DFT results

CO2 [Pnma] was studied in HSE06+D3, where its a-axis lattice constant equals 9.186 angstrom, its unit-cell edge length c equals 3.780 angstrom, its density equals 1.591 g/cc, its mean NN distance equals 1.162 angstrom, its minimum first-shell distance around C equals 1.162 angstrom and its distance from carbon to the furthest atom in its first coordination sphere equals 1.163 angstrom. When CO2 (solid, Pa-3) is measured, the density is 1.56 g/cm³ (solid).

hexagonal CaLa₂Zn₆ [No. 191] (-0.75% uniaxial strain along [0001]) was studied in r2SCAN, where its a-axis lattice constant equals 7.853 angstrom, its unit-cell edge length c equals 3.770 angstrom, its density equals 5.857 g/cc, its mean NN distance equals 2.793 angstrom, its minimum first-shell distance around Ca equals 3.193 angstrom and its distance from calcium to the furthest atom in its first coordination sphere equals 3.193 angstrom.

Within r2SCAN, monoclinic Sc₃AlN₄ [No. 10] is found to have an a-axis lattice constant of 5.417 angstrom, a unit-cell edge length b of 3.117 angstrom, a unit-cell edge length c of 10.33 angstrom, a density of 4.209 g/cc, a mean NN distance of 2.166 angstrom and a lattice angle β of the conventional cell of 99.86 °.

Within r2SCAN, orthorhombic Ag₂SiSeTe₂ [No. 36] is found to have an a-axis lattice constant of 13.14 angstrom, a unit-cell edge length b of 7.505 angstrom, a unit-cell edge length c of 6.907 angstrom, a density of 5.638 g/cc, a mean NN distance of 2.508 angstrom and a minimum first-shell distance around Si of 2.358 angstrom.

Within r2SCAN, monoclinic Nb₄Ir₃Pt [No. 10] is found to have an a-axis lattice constant of 4.853 angstrom, a unit-cell edge length b of 2.846 angstrom, a unit-cell edge length c of 9.399 angstrom, a density of 14.90 g/cc, a mean NN distance of 2.792 angstrom and a lattice angle β of the conventional cell of 101.1 °.

Within r2SCAN, SiCoGe [Pnma] is found to have an a-axis lattice constant of 7.042 angstrom, a unit-cell edge length b of 3.774 angstrom, a unit-cell edge length c of 6.321 angstrom, a density of 6.312 g/cc, a mean NN distance of 2.307 angstrom and a minimum first-shell distance around Co of 2.259 angstrom.

Within r²SCAN+rVV10, orthorhombic V₂SSe₃ [No. 31] (-1.5% biaxial strain in the (001) plane) is found to have an a-axis lattice constant of 3.287 angstrom, a unit-cell edge length b of 5.825 angstrom, a unit-cell edge length c of 12.37 angstrom, a density of 5.200 g/cc, a mean NN distance of 2.398 angstrom and a minimum first-shell distance around Se of 2.452 angstrom.

rhombohedral Sc₃In₃SnSe₈ [No. 166] was studied in r2SCAN, where its a-axis lattice constant equals 7.868 angstrom, its unit-cell edge length c equals 22.71 angstrom, its density equals 5.032 g/cc, its mean NN distance equals 2.823 angstrom, its minimum first-shell distance around In equals 3.205 angstrom and its distance from indium to the furthest atom in its first coordination sphere equals 3.216 angstrom.

Within r2SCAN, orthorhombic Fe₄Co₂PtNi₃ [No. 38] is found to have an a-axis lattice constant of 3.465 angstrom, a unit-cell edge length b of 3.694 angstrom, a unit-cell edge length c of 18.28 angstrom, a density of 10.11 g/cc and a mean NN distance of 2.489 angstrom.

tetragonal Gd₂CuO₄ [No. 139] (at 4 GPa) was studied in PBEsol, where its a-axis lattice constant equals 3.833 angstrom, its unit-cell edge length c equals 11.64 angstrom, its density equals 8.581 g/cc, its mean NN distance equals 2.105 angstrom, its minimum first-shell distance around O equals 1.917 angstrom and its distance from oxygen to the furthest atom in its first coordination sphere equals 2.246 angstrom. Experimentally, Gd2CuO4 (I4/mmm) at ambient pressure has a = 3.892, c = 11.878 Å (295 K, X-ray diffraction).

Within r2SCAN, monoclinic Hf₂IrSi₂ [No. 12] (at 4 GPa) is found to have an a-axis lattice constant of 9.960 angstrom, a unit-cell edge length b of 3.938 angstrom, a unit-cell edge length c of 9.320 angstrom, a density of 12.51 g/cc, a mean NN distance of 2.499 angstrom and a minimum first-shell distance around Hf of 2.663 angstrom.

Within r²SCAN+D3(BJ), trigonal Zr₂Pt₂Se₅Te₃ [No. 156] is found to have an a-axis lattice constant of 3.857 angstrom, a unit-cell edge length c of 23.25 angstrom, a density of 7.485 g/cc, a mean NN distance of 2.660 angstrom, a minimum first-shell distance around Pt of 2.564 angstrom and a distance from platinum to the furthest atom in its first coordination sphere of 2.642 angstrom.

Within r2SCAN, cubic Laves phase CaRh₂ is found to have an a-axis lattice constant of 7.512 angstrom, a density of 7.705 g/cc and a mean NN distance of 2.809 angstrom. In experiments on it, a = 7.533 Å (powder).

trigonal Al₂B₂P₃As [No. 156] was studied in r2SCAN, where its a-axis lattice constant equals 3.547 angstrom, its unit-cell edge length c equals 12.10 angstrom, its density equals 3.067 g/cc and its mean NN distance equals 2.127 angstrom.

Within r2SCAN, A15 V₃Sn (-1% biaxial strain in the (111) plane) is found to have an a-axis lattice constant of 4.930 angstrom, a density of 7.530 g/cc, a mean NN distance of 2.538 angstrom, a minimum first-shell distance around V of 2.466 angstrom, a distance from vanadium to the furthest atom in its first coordination sphere of 3.083 angstrom and an ε_zz (z normal to the (111) plane) of 1.647 %. When unstrained V3Sn (cubic, Pm-3n) is measured, a = 4.94 Å.

Within rVV10, monoclinic C₆H₁₅N₃O₇ [No. 4] (at 1 GPa) is found to have an a-axis lattice constant of 7.380 angstrom, a unit-cell edge length b of 5.408 angstrom, a unit-cell edge length c of 12.69 angstrom, a density of 1.587 g/cc, a mean NN distance of 1.130 angstrom and a minimum first-shell distance around O of 1.093 angstrom. When C6H15N3O7 (P21) is measured, a = 7.851, b = 5.441, c = 12.806 Å (X-ray diffraction, on the paper's own axes).

Within r2SCAN, monoclinic Cr₂Ir₂CoNi [No. 6] is found to have an a-axis lattice constant of 4.454 angstrom, a unit-cell edge length b of 4.130 angstrom, a unit-cell edge length c of 4.479 angstrom, a density of 14.06 g/cc, a mean NN distance of 2.504 angstrom and a lattice angle β of the conventional cell of 119.7 °.

A-site-ordered perovskite YCr₄Cu₃O₁₂ was studied in r2SCAN (remark: doubtful), where its a-axis lattice constant equals 7.244 angstrom, its density equals 5.936 g/cc and its mean NN distance equals 1.952 angstrom.

rhombohedral Hf₃ZrS₈ [No. 166] (+2.4% uniaxial strain along [1-100]) was studied in HSE06+D3, where its a-axis lattice constant equals 7.383 angstrom, its unit-cell edge length c equals 18.32 angstrom, its density equals 5.161 g/cc, its mean NN distance equals 2.535 angstrom, its minimum first-shell distance around S equals 2.532 angstrom and its distance from sulfur to the furthest atom in its first coordination sphere equals 2.577 angstrom.

Within r²SCAN+D3(BJ), Sn2PtS6 [C2/m] (at 6 GPa) is found to have an a-axis lattice constant of 14.50 angstrom, a unit-cell edge length b of 3.566 angstrom, a unit-cell edge length c of 6.859 angstrom, a density of 5.924 g/cc, a mean NN distance of 2.434 angstrom and an average distance from the Sn site to its 6 nearest neighbors of 2.526 angstrom.

Within r²SCAN+D3(BJ), triclinic C₈H₆BrN₃O₂ [No. 2] (at 4 GPa) is found to have an a-axis lattice constant of 4.339 angstrom, a unit-cell edge length c of 9.170 angstrom, a density of 2.349 g/cc, a mean NN distance of 1.214 angstrom, a distance from nitrogen to the furthest atom in its first coordination sphere of 1.421 angstrom and a ΔV/V_0 of -15.32 %.

Within PBEsol, monoclinic Au₈InSn₂ [No. 12] (-2.25% biaxial strain in the (001) plane) is found to have an a-axis lattice constant of 14.89 angstrom, a unit-cell edge length b of 4.042 angstrom, a unit-cell edge length c of 6.932 angstrom, a density of 15.67 g/cc, a mean NN distance of 2.853 angstrom and a minimum first-shell distance around Au of 2.828 angstrom.

Within HSE06, orthorhombic Sn₃Mg₂Se₂Te₃ [No. 71] (+1.5% biaxial strain in the (001) plane) is found to have an a-axis lattice constant of 4.273 angstrom, a unit-cell edge length b of 6.287 angstrom, a unit-cell edge length c of 21.19 angstrom, a density of 5.516 g/cc, a mean NN distance of 2.921 angstrom and a minimum first-shell distance around Te of 3.006 angstrom.

Within PBEsol, monoclinic Fe₂Pd₅ [No. 15] (-0.8% uniaxial strain along [010]) is found to have an a-axis lattice constant of 12.07 angstrom, a unit-cell edge length b of 4.603 angstrom, a unit-cell edge length c of 7.009 angstrom, a density of 11.01 g/cc, a mean NN distance of 2.616 angstrom and a minimum first-shell distance around Pd of 2.604 angstrom.

Within r2SCAN, rhombohedral SnGe₄S₃Te₂ [No. 160] (+1.6% biaxial strain in the (0001) plane) is found to have an a-axis lattice constant of 4.057 angstrom, a unit-cell edge length c of 52.41 angstrom, a density of 5.073 g/cc, a mean NN distance of 2.698 angstrom, a minimum first-shell distance around S of 2.595 angstrom and a distance from sulfur to the furthest atom in its first coordination sphere of 3.103 angstrom.

tetragonal Ba₂BiVN₄ [No. 99] (at 4 GPa) was studied in r2SCAN, where its a-axis lattice constant equals 4.026 angstrom, its unit-cell edge length c equals 8.536 angstrom, its density equals 7.088 g/cc, its mean NN distance equals 2.200 angstrom, its minimum first-shell distance around Bi equals 2.264 angstrom and its distance from bismuth to the furthest atom in its first coordination sphere equals 2.376 angstrom.

Within r²SCAN+D3(BJ), monoclinic InGa₅Te₃Se₃ [No. 8] (at 1 GPa) is found to have an a-axis lattice constant of 16.73 angstrom, a unit-cell edge length b of 3.946 angstrom, a unit-cell edge length c of 10.18 angstrom, a density of 5.479 g/cc, a mean NN distance of 2.503 angstrom and a minimum first-shell distance around Te of 2.625 angstrom.

Within PBEsol, rhombohedral Ti₅VAlC₃ [No. 160] (-0.5% uniaxial strain along [0001]) is found to have an a-axis lattice constant of 3.006 angstrom, a unit-cell edge length c of 48.18 angstrom, a density of 4.667 g/cc, a mean NN distance of 2.229 angstrom, a minimum first-shell distance around Ti of 2.046 angstrom and a distance from titanium to the furthest atom in its first coordination sphere of 2.166 angstrom.

tetragonal Ag₃Zn₂F₇ [No. 139] (at 16 GPa) was studied in r2SCAN, where its a-axis lattice constant equals 3.818 angstrom, its unit-cell edge length c equals 19.11 angstrom, its density equals 7.003 g/cc and its mean NN distance equals 2.024 angstrom.

Sc3Y2Ga2N7 [R3m] (at 12 GPa) was studied in r2SCAN, where its a-axis lattice constant equals 3.179 angstrom, its unit-cell edge length c equals 53.47 angstrom, its density equals 5.856 g/cc, its mean NN distance equals 2.211 angstrom, its minimum first-shell distance around Y equals 2.311 angstrom and its distance from yttrium to the furthest atom in its first coordination sphere equals 2.336 angstrom.

Within PBEsol, tetragonal CaNiSb₂ [No. 129] is found to have an a-axis lattice constant of 4.314 angstrom, a unit-cell edge length c of 9.643 angstrom, a density of 6.336 g/cc and a mean NN distance of 2.817 angstrom.

Within PBEsol, chalcopyrite LiGaTe₂ is found to have an a-axis lattice constant of 6.318 angstrom, a unit-cell edge length c of 11.77 angstrom, a density of 4.693 g/cc and a mean NN distance of 2.649 angstrom. Measurements on LiGaTe2 (I-42d) find a = 6.338, c = 11.701 Å (chalcopyrite, 300 K, powder XRD).